Simulation summary

In experiments on unstrained ZnO (P63mc), the volume is 11.90 Å³/atom (293 K, diffraction). According to PET-OMat-S (machine-learned potential), rock-salt zinc oxide (-1% [111] uniaxial strain) has a volume of 10.2 Å³ per atom.
At the optPBE-vdW level, B2 Co1 La1 Ru1 (I-4m2, no. 119) shows a theoretical band gap of 0.00 eV.
According to DFT-PBEsol, Al1 As2 B4 P3 (R3m, no. 160) has a volume of 13.9 Å³ per atom.
At the DFT (r2SCAN) level, Mo3AsP2 (P-62c) shows a density of 7.836 g/cm³, a mean distance to the nearest neighbour of 2.469 Å, a lattice constant a of 5.676 Å, a lattice constant c of 6.452 Å, a mean distance from P to its 6 nearest neighbours of 2.478 Å and a mean distance from As to its 6 nearest neighbours of 2.504 Å.
According to DFT-PBEsol, Ga3 Zn1 (P-6m2, no. 187) (cell parameters taken from ZnAl3) has a theoretical band gap of 0.00 eV.
At the HSE03 level, Ag1 Al1 Ga1 Ru1 (F-43m, no. 216) shows a theoretical band gap of 0.00 eV.
At the HSEsol level, NiPdAu2Sb8 (I4/mmm) (remark: without LO-TO splitting) shows a highest zone-center phonon of 149 cm⁻¹.
At the rVV10 level, C1 Cl2 Lu2 (R-3m, no. 166) (at 4.5 GPa) shows a volume of 19.0 Å³ per atom.